Simulation summary

Compound, Space group, Case, Method, Volume [Å³ per atom], experiment
Hg5S4Se, R3m, -, PET-OMAD-S (machine-learned potential), 26.0, -
Mg3CdO4, Pm-3m, -1% biaxial strain in the (110) plane, WC, 10.6, -
HfSn₃O₈, "Pmmm, No. 47", -, MACE-MPA-0 (machine-learned potential), 11.0, -
B2 CoGa, Pm-3m, -1.5% biaxial strain in the (001) plane, LAK, 11.9, unstrained CoGa (Pm-3m): volume 11.92 Å³/atom (diffraction)
Zr₂AlC MAX phase, "P6₃/mmc, No. 194", at 3 GPa, MACE-MPA-0 (machine-learned potential), 16.9, -
InGa₂P₃, "C222₁, No. 20", -, MACE-MPA-0 (machine-learned potential), 22.8, -
SrI2, Fm-3m, -, SevenNet-0 (machine-learned potential), 43.7, SrI2 (Pbca): volume 41.18 Å³/atom (diffraction)
LaBi₂FeO₆, "R3, No. 146", -, PET-OMat-S (machine-learned potential), 15.4, -